## Cs2NiF5 in P4/mmm
DFT-LDA results
maximum local spin moment: 0.501 Bohr magnetons

## TiV3Mn4 in Fmmm
PET-OMat-S (machine-learned potential) results
G_Hill: 95.35 GPa
Hill Young's modulus EH: 247.9 GPa
ω_max(Γ) of the simulation cell: 334.4 1/cm
E − E(Pmmm ordering): 1.111 meV atom⁻¹
ν (Hill average): 0.300
polycrystalline longitudinal sound velocity: 6.822 km s⁻¹

## MgCu2TiTe4 in I-4
r2SCAN meta-GGA results
cell volume per atom: 29 Å^3/atom

## Ti6GeSb in Pm-3
MACE-MPA-0 (machine-learned potential) results
remark: without LO-TO splitting
highest-frequency Γ mode without LO–TO splitting: 293 1/cm

## La2YCu3O6 in C2/m, (001) biaxial strain, ε∥ = +3%, ε⊥ = 0
GGA-PBEsol results
average nearest-neighbor distance ⟨dNN⟩: 1.969 angstrom
minimum first-shell distance around O: 1.822 angstrom
maximum distance from O to its first-shell neighbors: 1.830 angstrom

## Sn5S3SeTe in R3m
r2SCAN meta-GGA results
remark: doubtful: the gap is so narrow that the bands may be inverted
hole eff. mass (directional harmonic avg.): 0.221 mₑ

## Ge2Si5C5Sn2 in R3m
r2SCAN meta-GGA results
electronic density of states near the Fermi level (within about 0.4 eV): 0.117 states/eV per atom

## monoclinic benzene (C6H6) in P2_1/c, at 2 GPa
rVV10 results
remark: doubtful
hole eff. mass (directional harmonic avg.): 2.023 mₑ

## SnSi4 in I-4m2, keeping the GeSi4 lattice
r2SCAN meta-GGA results
average nearest-neighbor distance ⟨dNN⟩: 2.341 angstrom
average Sn-site bond length (4 nearest neighbors): 2.477 angstrom

## Cd3ZnSSe3 in P3m1
GGA-PBEsol results
G_Hill: 16.37 GPa
Hill Young's modulus EH: 44.68 GPa
C11: 73.85 GPa
C12: 44.34 GPa
C13: 40.81 GPa

## CdHgZn6Te8 in Cm, under uniaxial strain of +3% in the [010] direction
PBEsol0 results
calculated bandgap energy: 1.9 eV

## BeHgPbSe4 in C2
r2SCAN meta-GGA results
a: 8.409 angstrom
unit-cell edge length b: 10.73 angstrom
cell parameter along the c axis: 5.946 angstrom
crystallographic density Dx: 6.412 g/cm³
average nearest-neighbor distance ⟨dNN⟩: 2.369 angstrom

## Sn5S2Te3 in R-3m
PET-OMAD-S (machine-learned potential) results
incompressibility: 50 GPa

## Ba2Cu4Sn3Bi in P-4m2, -2% isotropic strain within the (100) plane
HSE06 hybrid DFT results
remark: doubtful
electronic density of states near the Fermi level (within about 0.2 eV): 0.446 states/eV per atom

## TaW3Co8 in P-4m2
optB86b-vdW results
net magnetization: 0.2 μB per atom

## Sn3Ge2Si3 in P3m1
MACE-MPA-0 (machine-learned potential) results
C44: 26.17 GPa
ν (Hill average): 0.310
Vickers hardness HV from an empirical formula: 3.808 GPa
polycrystalline longitudinal sound velocity: 4.457 km s⁻¹
vt (polycrystal): 2.337 km s⁻¹
ΘD (elastic): 261.6 K

## Ga2Al5P7 in R3m, ε = +2% along [11-20], all other strain components zero
GGA-PBEsol results
calculated bandgap energy: 1.3 eV

## SiGe in P-4m2, +1% isotropic strain within the (100) plane
r2SCAN meta-GGA results
median optical transition energy E_med: 3.914 eV
strain energy: 2.411 meV atom⁻¹
⟨σ∥⟩ (tension positive): 1.921 GPa

## Y2Ni4AlGe3 in P-4m2, +1.5% uniaxial strain along [100]
r2SCAN+rVV10 results
calculated bandgap energy: 0.0 eV

## Cd2MgSSe2 in P-3m1
PET-MAD-S 1.6 (machine-learned potential) results
enthalpy of formation: -0.9 eV atom⁻¹

## Ca2FePbO6 in I4/m
HSE06 hybrid DFT results
remark: not the ground state; doubtful: it includes the strain energy of another functional's geometry
enthalpy of formation: -1.7 eV atom⁻¹

## Hf5Mn4Cu in P4/mmm
GGA-PBEsol results
crystallographic density Dx: 12.66 g/cm³
average nearest-neighbor distance ⟨dNN⟩: 2.693 angstrom
a: 3.126 angstrom
cell parameter along the c axis: 15.78 angstrom
average Cu-site bond length (8 nearest neighbors): 2.792 angstrom

## C4H12CuN2O4 in P2_1/c, at 2 GPa
SevenNet-0+D3(BJ) (machine-learned potential) results
cell volume per atom: 8 Å^3/atom
expt.: C4H12CuN2O4 (P21/c) at ambient pressure: volume = 8.71 Å³/atom (295 K, diffraction)

## Mn4Pt2CuAg in C222, +3% biaxial strain in the (001) plane, other dimensions held
r2SCAN meta-GGA results
calculated bandgap energy: 0.0 eV